Calculated properties

Within HSE06+D3, Sb₂Te₃ (P3̄m1, no. 164) is found to have a unit-cell edge length a of 4.242 Å, a lattice constant c of 10.58 Å, a mass density of 6.308 g/cc, a mean nearest-neighbour (NN) spacing of 3.009 Å, a shortest Te nearest-neighbour distance of 2.975 Å and a distance from tellurium to the furthest atom in its first coordination sphere of 3.146 Å. In the lab, Sb2Te3 (tetradymite, R-3m) shows a density of 6.44 g/cm³.

Within rVV10, C₆H₅ClN₂O₂ (Pc, no. 7) (at 0.5 GPa) is found to have a unit-cell edge length a of 10.99 Å, a cell parameter along the b axis of 3.611 Å, a lattice constant c of 16.73 Å, a mass density of 1.742 g/cc, a mean nearest-neighbour (NN) spacing of 1.203 Å and a shortest O nearest-neighbour distance of 1.256 Å. When C6H5ClN2O2 (Pc) is measured, a = 11.272, b = 3.802, c = 17.016 Å (single crystal, 293 K, single-crystal diffraction, on the paper's own axes).

ordered GaI₀.₅Br₀.₅ (C2/m, no. 12) (-2.4% biaxial strain in the (001) plane) was studied in HSE06+D3, where its unit-cell edge length a equals 8.711 Å, its cell parameter along the b axis equals 4.511 Å, its lattice constant c equals 14.74 Å, its mass density equals 4.086 g/cc, its mean nearest-neighbour (NN) spacing equals 2.533 Å and its shortest Br nearest-neighbour distance equals 2.550 Å.

Within r2SCAN meta-GGA, Ti3O (R32) is found to have a unit-cell edge length a of 5.137 Å, a lattice constant c of 28.62 Å, a mass density of 4.861 g/cc, a mean nearest-neighbour (NN) spacing of 2.070 Å, a shortest O nearest-neighbour distance of 2.069 Å and a distance from oxygen to the furthest atom in its first coordination sphere of 2.075 Å.

Within r2SCAN meta-GGA, Hg₂Sr₃P₄ (C2/m, no. 12) (+2% biaxial strain in the (010) plane) is found to have a unit-cell edge length a of 16.50 Å, a cell parameter along the b axis of 4.339 Å, a lattice constant c of 6.953 Å, a mass density of 5.683 g/cc, a mean nearest-neighbour (NN) spacing of 2.712 Å and a shortest P nearest-neighbour distance of 2.241 Å.

ordered Ca₄Mg₂.₅Zn₀.₅ (Cmmm, no. 65) (at 2 GPa) was studied in r2SCAN meta-GGA, where its unit-cell edge length a equals 5.251 Å, its cell parameter along the b axis equals 30.52 Å, its lattice constant c equals 5.251 Å, its mass density equals 2.003 g/cc, its mean nearest-neighbour (NN) spacing equals 3.218 Å and its shortest Zn nearest-neighbour distance equals 3.221 Å.

Ag2FeV3O10 (Pm) was studied in PBE+U, where its unit-cell edge length a equals 5.292 Å, its cell parameter along the b axis equals 3.596 Å, its lattice constant c equals 11.79 Å and its angle β between the conventional lattice vectors a and c equals 92.60 °.

ZrO2 (Pbcn) was studied in HSE06 hybrid DFT, where its unit-cell edge length a equals 4.965 Å, its cell parameter along the b axis equals 5.728 Å, its lattice constant c equals 5.234 Å, its mass density equals 5.498 g/cc, its mean nearest-neighbour (NN) spacing equals 2.045 Å and its closest interatomic contact involving zirconium equals 2.045 Å. Experiment gives ZrO2 (monoclinic, P21/c) a density of 5.89 g/cm³ (298 K).